Formula  Symmetry  Case  Functional  Computed smallest direct gap [eV]  experimental value
rhombohedral TiSiC2(11-20) surface  R3m  9.6 Å thick film  HSE03  1.554  -
gallium arsenide (GaAs)  -  (10-10) film, ca. 10 Å thick, outermost arsenic exchanged for phosphorus  HSE06@PBE  1.946  -
C  Fd-3m  (111) surface, 8.2 Å film, hydrogen-capped  PBEsol  2.856  bulk C (diamond, Fd-3m): smallest direct gap = 7.3 eV (Γ25'v to Γ15c)
monoclinic BiSbSeTe2  P2/m  sheet, number of layers: 2  HSE03  0.760  -
monoclinic Cd2Hg3Se2Te3(010) surface  Cm  4.6 Å thick film  HSEsol  2.205  -
trigonal platinum disulfide (PtS2)  P-3m1  sheet, number of layers: 3  LDA (VWN)  1.034  -
wurtzite gallium nitride(10-10) surface  P6_3mc  5.6 Å thick film  LDA  1.886  bulk GaN (wurtzite, P63mc): band gap = 3.5 eV (300 K)
orthorhombic MgAu2SiS4  Pmn2_1  -  PBE+D3(BJ)  1.798  -
orthorhombic cesium triiodide (CsI3)  Pnma  -  HSE06  2.842  band gap = 1.79 eV (single crystal)
orthorhombic tin selenide  Pnma  -  HSE06@PBE  1.284  smallest direct gap = 1.2 eV (orthorhombic, 300 K)
Ga2NAs  P3m1  (11-20) surface, 7.3 Å film  WC  0.612  -
NaBS2  P21/c  (110) surface, 8.5 Å film  PBEsol  2.055  -
monoclinic Mo2SSe3  P2/m  sheet, number of layers: 2  HSE06@PBE  1.788  -
monoclinic InGa2N3  Cm  -  HSE06@PBE  1.568  -
trigonal Ga2TeSe  P-3m1  -  HSE06@PBE  0.897  GaTe0.5Se0.5 (alloy, monoclinic, C2/m): band gap = 1.8 eV (nanostructure, photoluminescence)
rhombohedral HfSiC2(11-20) surface  R3m  9.9 Å thick film  rev-vdW-DF2  0.877  -
tetragonal NaMgAs  P4/nmm  -  HSE06@PBE  1.740  -
alpha-cristobalite SiO2  P41212  (100) surface, 10.2 Å film  HSE06  3.804  bulk SiO2 (P42/mnm): optical gap = 8.75 eV (single crystal, 290 K, optical absorption threshold)
rocksalt tin telluride(001) surface  -  9.6 Å thick film  SCAN  0.305  bulk SnTe (NaCl type, Fm-3m): band gap = 0.18 eV (at L)
tetragonal SnSiO4  P-42_1m  -  PW91  2.113  -
trigonal CdZn2S2Se(11-20) surface  P3m1  7.9 Å thick film  HSE06@PBE  2.830  -
GeSi5  Imm2  -  HSE06@PBE  1.643  -
trigonal CsRbCl2(10-10) surface  P-3m1  16.0 Å thick film  HSE06@PBE  5.889  -
SnSi2Ge3  P3m1  (11-20) surface, 6.1 Å film, hydrogen-capped  r²SCAN  1.703  -